* colquiriite-type LiCaGaF6, (10-12) face: r2SCAN surface energy per unit area 0.66 J m-2
* Fe3Co in P4/mmm, (100) face: r2SCAN (remark: on the Fe side of (100), next to Fe) dissociation barrier of adsorbed H2O (r2SCAN) 0.48 eV, dissociative adsorption barrier of gas-phase H2O (r2SCAN) 0.03 eV, E_ads(dissociated H2O, adjacent fragments, r2SCAN) -1.67 eV, r2SCAN TS energy for H2O dissociation relative to the gas-phase molecule and clean surface 0.031 eV
* PbTi2O5 in Pmmn: HSE06 calculated band gap 4.07 eV
* diyttrium carbide in R-3m: LDA heat of formation -0.33 eV atom⁻¹
* Zn3MoN4 in Pmn21: DD-RSH-CAM with spin-orbit coupling calculated band gap 3.75 eV
* Sc7NbV8O32 in C2: HSE06 calculated band gap 2.18 eV
* Na2Se2O7 in P-1, (100) face: r²SCAN+rVV10 surface energy per unit area 0.26 J m-2
* D019 Mn3Ge: r2SCAN atomic volume 13.7 Å³/atom
* NiPtGe2 in P21/m, (001) surface, no spin: r2SCAN surface energy per unit area 1.37 J m-2
* NaU3O8 in P-62m: r2SCAN atomic volume 14.4 Å³/atom
* SrO3 in Aea2, K-on-Sr substitution: r²SCAN, against HSE06's band edges acceptor level above the VBM 1.49 eV, depth of the defect's deepest level from the nearer band edge 1.49 eV
* La3YO6 in R-3, (21-34) face: r²SCAN+rVV10 EA (semi-local DFT) 0.53 eV, IE (semilocal DFT) 4.78 eV
* Bi2O2(TeO3) in Aem2, (100) face: r2SCAN ionization potential (IP) 5.73 eV
* Sr2Sb in I4/mmm: r²SCAN+rVV10 atomic volume 37.1 Å³/atom; vs lab value: volume 36.29 Å³/atom (diffraction)
* Ba3ZnO4 in R-3c: r²SCAN+rVV10 net spin moment 0.00 Bohr magnetons per atom
* Ga2Al4O8(O2) in Pnnm: r²SCAN+rVV10 elongation of the crystal's equilibrium form 1.09, equilibrium crystal shape (ECS) flatness 1.129, largest {hkl} Wulff area fraction 24 %, area-weighted mean surface energy from the Wulff construction 1.35 J m-2, formation energy at a particle size of 5 nm -2.517 eV atom⁻¹, Wadell sphericity of the Wulff polyhedron 0.94
* Cr2Ta2O11 in R-3m: HSE06 calculated E_g^dir 3.18 eV, calculated electronic band gap E_g with SOC included 3.11 eV
* lithium metasilicate in Cmc21: GW (G₀W₀@r²SCAN) calculated band gap 8.97 eV
* Mn2Fe5 in P-1: r2SCAN net spin moment 1.84 Bohr magnetons per atom
* ZnNi2SbO6 in R3: r2SCAN atomic volume 10.3 Å³/atom
* Ca7TaSi4O17F in Pc: r2SCAN atomic volume 13.1 Å³/atom
* BaPd2Ga in Pmmn: r2SCAN atomic volume 23.6 Å³/atom
* Cs2K2TeO5 in P42/mnm, interstitial Au atom: r2SCAN E_b of one added Au atom -2.33 eV, partial atomic volume of a single added Au atom 25.5 Å^3, change in the cell's net magnetic moment due to a single gold interstitial 1 μ_B
* sodium zirconate in C2/c: r2SCAN atomic volume 12.0 Å³/atom